First-principles data

Task: estimate the GGA-PBEsol result for TaCSi (P3212).
Answer: mean atomic volume 12 Å3/atom

Q: What does MACE-MPA-0 (machine-learned potential) give for ordered PdGe0.5Si0.5 (P4/mmm) (remark: doubtful: it relaxed to a cell whose proportions differ from the given one's by over 8%)?
A: The mean atomic volume is 16 Å3/atom.

Measurements on GeS2 (I-42d) find a volume of 22.88 Å³/atom (diffraction).
Task: estimate the PET-MAD-S 1.6+D3(BJ) (machine-learned potential) result for GeS2 (P42/nmc).
Answer: mean atomic volume 22 Å3/atom

Task: estimate the Stillinger-Weber (force field) result for CdZn2Te3 (P3m1).
Answer: mean atomic volume 30 Å3/atom

Task: estimate the GGA-PBE result for ordered RbCl0.5Br0.5 (P4/mmm).
Answer: mean atomic volume 34 Å3/atom

Q: What does r2SCAN+rVV10 give for TiGaCl6 (R3)?
A: The mean atomic volume is 24 Å3/atom.

Q: What does GGA-PBEsol give for GaBSb2 (P-4m2)?
A: The mean atomic volume is 23 Å3/atom.

Experiment gives SrTiO3 (Pm-3m) a volume of 11.91 Å³/atom (diffraction).
Task: estimate the GGA-PBEsol result for SrTiO3 (P4mm).
Answer: mean atomic volume 12 Å3/atom

Q: What does PET-OMAD-S (machine-learned potential) give for ordered Si1.5Ge0.5C (I-4m2) (-3% biaxial strain in the (001) plane)?
A: The mean atomic volume is 13 Å3/atom.

Q: What does GGA-PBEsol give for ScGaN2 (P3m1)?
A: The mean atomic volume is 13 Å3/atom.

Task: estimate the PET-OMAD-S (machine-learned potential) result for PtInAl (F-43m).
Answer: mean atomic volume 19 Å3/atom

Q: What does GGA-PBEsol give for ordered Ta0.375Nb0.625N (P3m1) (-3% biaxial strain in the (0001) plane)?
A: The mean atomic volume is 10 Å3/atom.

Experimentally, ThNi2 (P6/mmm) has a volume of 17.47 Å³/atom (diffraction).
Q: What does GGA-PBEsol give for ThNi2 (P6/mmm)?
A: The mean atomic volume is 18 Å3/atom.

Q: What does GGA-PBE give for YAl2N3 (P-3m1)?
A: The mean atomic volume is 11 Å3/atom.

Q: What does PBE+D3(BJ) give for HfS2 (P63mc)?
A: The mean atomic volume is 22 Å3/atom.

Q: What does GGA-PBEsol give for RuCoNi2Si8 (R3m) (at 8 GPa)?
A: The mean atomic volume is 13 Å3/atom.